crystal; space group; case; method; remark; result; measured
Ca5Zr3F22; No. 18; -; r2SCAN; -; bulk modulus 92 GPa; -
ZnAu2F8; No. 14; -; evGW0; -; calculated band gap 6.05 eV; -
Ba2Sr6Ni; Fm-3m; -; PBEsol; -; "mean surface energy of the equilibrium shape 0.364 J/m²; flatness of the equilibrium shape 1; elongation of the equilibrium shape 1; sphericity of the equilibrium shape 0.93; formation energy of a 5 nm particle 0.130 eV per atom"; -
orthorhombic PdS2; No. 61; -; r2SCAN; -; bulk modulus 40 GPa; -
Ca3Pt2Al3; No. 63; -; r2SCAN; -; formation energy -0.84 eV/atom; -
DyFeSi; No. 129; -; r2SCAN; -; "shear modulus 49 GPa; Young's modulus 126 GPa"; -
Sr5Au2O8; No. 139; -; r2SCAN+rVV10; -; net magnetic moment 0.00 μB/atom; -
ErMgAu; No. 189; (11-21) face; r2SCAN; -; surface energy 1.12 J/m2; -
AlN; -; neutral aluminum monovacancy (V_Al), Al-rich; r2SCAN; -; formation energy 9.57 eV; -
MgPdTe; No. 216; (110) face; r2SCAN; -; "adsorption energy of H by r2SCAN -0.07 eV; adsorption energy of OH by r2SCAN -1.04 eV; adsorption energy of H less that of OH by r2SCAN 0.97 eV"; -
Sc5Au2Sb; No. 140; -; r2SCAN; -; formation energy -0.80 eV/atom; -
Sr2Pb2GdCu3O8; No. 123; -; r2SCAN; -; "density 7.69 g/cm³; energy above competing phases 11 meV/atom; cohesive energy 4.88 eV/atom"; -
CaVF5; C2/c; -; r2SCAN; -; bulk modulus 81 GPa; -
Ca12Al14O33; No. 82; -; r2SCAN; -; volume 14.5 Å³/atom; -
Mg4Al3; No. 191; -; r2SCAN; -; bulk modulus 55 GPa; -
ZrOs2; No. 194; (11-20) face, slab: large; r2SCAN; -; adsorption energy of O by r2SCAN -2.30 eV; -
K2SiAs2; No. 72; (010) face; the study of adsorption in HSE06 (starting from r2SCAN+rVV10's structures); -; adsorption energy of O by HSE06 0.44 eV; -
Lu4GeSe3; No. 139; -; r2SCAN+rVV10; -; bulk modulus 88 GPa; -
Rh2Cd2B; No. 63; -; r2SCANh; -; calculated band gap 0.00 eV; -
TaNi7P2; No. 139; (103) face, no spin; r2SCAN; -; work function 4.50 eV; -
YZrBi; No. 139; compare: mixture; PBEsol; -; "volume in PBEsol 25.54 Å³ per atom; formation energy in PBEsol -0.654 eV per atom; largest moment on an atom in PBEsol 0.00 μB"; -
Pb3Ti2O7; No. 139; (100) face, against: Si; r2SCAN+rVV10; the crystal distorts in a learned potential; "semilocal ionisation energy 4.89 eV; semilocal electron affinity 3.12 eV"; -
NiCu15; No. 187; -; r2SCAN; -; formation energy 0.02 eV/atom; -
PtTe2; No. 166; no spin; r2SCAN+D4; -; calculated band gap 0.00 eV; PtTe2 (layered 1T, P-3m1): band gap 0.5 eV (monolayer, scanning tunneling spectroscopy)
Tl2MgSiSe4; No. 121; -; HSE06 with spin-orbit coupling where it matters, averaged at 300 K, over all directions; -; mean hole mass in HSE06 0.57 mₑ; -
ErAlF6; Fm-3m; -; r2SCAN+rVV10; -; volume 15.2 Å³/atom; -
AgInTeSe; Cc; (221) surface; r2SCAN+rVV10; -; surface energy 0.46 J/m2; -
HfO2; P42/nmc; -; r2SCAN; -; volume 11.0 Å³/atom; HfO2 (P21/c): volume 11.53 Å³/atom (diffraction)
CuCd2GaS4; No. 121; (102) face; r2SCAN; -; surface energy 0.50 J/m2; -
CoNi8; No. 164; -; r2SCAN; -; net magnetic moment 0.85 μB/atom; -
BiTaO4; Pnna; -; r2SCAN; -; "depth of the self-trapped hole's level 1.54 eV; hole self-trapping energy 0.424 eV"; -
Ba3In2O6; No. 139; -; r2SCAN; -; "binding energy of a hydrogen-like donor 16.3 meV; orbital radius of a hydrogen-like donor 20.0 Å; static permittivity that screens a point charge 21.9"; -